{"compound": "cubic strontium titanium oxide", "space_group": "Pm3̄m", "method": "optB88-vdW", "computed band gap Eg [eV]": 1.85, "experiment": "band gap 3.25 eV (perovskite, indirect)"}
{"compound": "Cr₂WTa₃C₆", "space_group": "P3", "method": "GGA-PBE", "density [g cm⁻³]": 11.26, "mean nearest-neighbour distance [Å]": 2.038, "lattice parameter a [Å]": 5.179, "c-axis lattice parameter [Å]": 5.729, "average distance from the W site to its 6 nearest neighbors [Å]": 2.138}
{"compound": "KNaMgF4", "space_group": "I4mm", "system": "-3.6% biaxial strain in the (001) plane", "method": "GGA-PBEsol", "remark": "doubtful", "d_max from K to its first coordination shell [Å]": 2.745}
{"compound": "Cd2ZnSSe2", "space_group": "Cm", "method": "GGA-PBE", "computed band gap Eg [eV]": 0.78}
{"compound": "AgAlOSe", "space_group": "Pmm2", "method": "DFT-LDA", "remark": "doubtful: it includes the strain energy of another functional's geometry", "ΔHf [eV atom⁻¹]": -0.84}
{"compound": "CoNi₂Cu₂", "space_group": "R3m", "method": "EAM (force field)", "incompressibility [GPa]": 147}
{"compound": "WMoO6", "system": "sheet, -1.2% uniaxial strain along a shortest lattice vector", "method": "HSE06@PBE", "computed lowest direct band-gap energy E_dir [eV]": 4.000}
{"compound": "ZrSi₂N₄", "space_group": "Pm", "system": "ε_[010] = -2.4%, uniaxial", "method": "GFN1-xTB (tight binding)", "remark": "doubtful", "electron band mass [m0]": 3.85}
{"compound": "CoNi₂Sn₆", "space_group": "I4/mmm", "method": "GGA-PBE", "electronic DOS in a window of about ±0.2 eV centered on the Fermi energy [states/eV per atom]": 0.396}
{"compound": "orthorhombic tridymite (silicon dioxide)", "space_group": "C222₁", "system": "+2.4% strain along the [100] axis, no transverse cell relaxation", "method": "PBE+D2", "computed band gap Eg [eV]": 5.47, "experiment": "unstrained SiO2 (P3221): optical gap 9.65 eV (low-loss EELS onset)"}
{"compound": "ordered Hf₀.₆Zr₀.₄O₂", "space_group": "R3̄m", "system": "ε_biax = +3% in the (101̄0) plane", "method": "GGA-PBEsol", "electron band mass [m0]": 1.01}
{"compound": "willemite-II silicon nitride", "space_group": "I4̄3d", "system": "ε_[001] = +1.5%, uniaxial", "method": "GFN1-xTB (tight binding)", "remark": "doubtful", "mh* (harmonic average over directions) [m0]": 2.428}